* Ti2Co intermetallic [I4/mmm, No. 139]: GGA-PBEsol (remark: doubtful: it relaxed to a cell whose proportions differ from the given one's by over 8%) average volume per atom 14 Å³ per atom; vs measured: Ti2Co (Fd-3m): volume 12.70 Å³/atom (diffraction)
* Sc3GeTe2 [C2/c, No. 15]: HSE density of states N(E) averaged over approximately EF ± 0.4 eV 0.316 states/eV per atom
* Se [Pm-3m], (111) surface, 16.1 Å film: GGA-PBEsol electron work function 5.1 eV; vs measured: Se (grey, P3121): work function 5.9 eV
* Mg4CdGeS4Te2 [Cm, No. 8]: GGA-PBEsol mixing enthalpy with respect to P3m1 Mg2CdS2Te and P3m1 Mg2GeS2Te -4.346 meV/atom
* BiSb2Te3 [P-3m1, No. 164], S substitutional on Te (next to 3 Sb), 1 in 24: r²SCAN+D3(BJ) substitution energy E_sub -0.1 eV
* magnesium cobalt arsenide (MgCoAs) [Pnma, No. 62], (010)-oriented surface, 3.9 Å film: GGA-PBEsol surface formation energy 1.2 J m⁻²
* scandium gallium oxide (Sc3GaO6) [Cmc2_1, No. 36], neutral O-site vacancy (site 3 of 4), 40-atom cell, from the pure elements: r²SCAN defect formation energy 6.6 eV
* hafnium zirconium vanadium nitride (Hf5ZrVN7) [R3m, No. 160]: SevenNet-0 (machine-learned potential) (remark: not the ground state) elastic stiffness coefficient c44 92.35 GPa, Voigt-Reuss-Hill Poisson ratio ν_VRH 0.369
* ScAsO3 [R3m, No. 160]: HSE lattice parameter along the a axis 5.733 Å, lattice constant c 7.673 Å, ρ 3.829 g cm⁻³, mean NN distance 1.843 Å, mean nearest-neighbour (NN) distance of arsenic for a coordination number of 3 1.798 Å
* PbMnBr4 [P2/m], sheet, 2 layers: rVV10 cleaving energy 0.3 J m⁻²
* scandium rhodium cobalt germanide (Sc3RhCo2Ge3) [Amm2, No. 38]: GGA-PBEsol lowest zone-center optical phonon frequency (negative if imaginary) 81.33 cm^-1
* Sc3Rh4Cu [R-3m], neutral Sc-on-Rh antisite (14-fold site), 32-atom cell, from the pure elements: r²SCAN defect formation energy 1.8 eV
* cesium sodium telluride (CsNaTe) [P4/nmm, No. 129], (100)-oriented surface, 7.9 Å film: r²SCAN computed minimum direct band gap 2.105 eV
* indium manganese gallium fluoride (InMnGaF6) [P312, No. 149], neutral H interstitial, 27-atom cell: r²SCAN total spin moment per cell 14 Bohr magnetons, largest atomic spin magnetic moment 4.400 Bohr magnetons
* TiRhCu4 intermetallic [F-43m, No. 216], Hf substitutional on Ti, 1 in 4: r²SCAN density of states N(E) averaged over approximately EF ± 0.4 eV 0.609 states/eV per atom
* Mg2Pd3Sn2 [R3m], (11-20) surface, 9.0 Å film: GGA-PBEsol electron work function 4.2 eV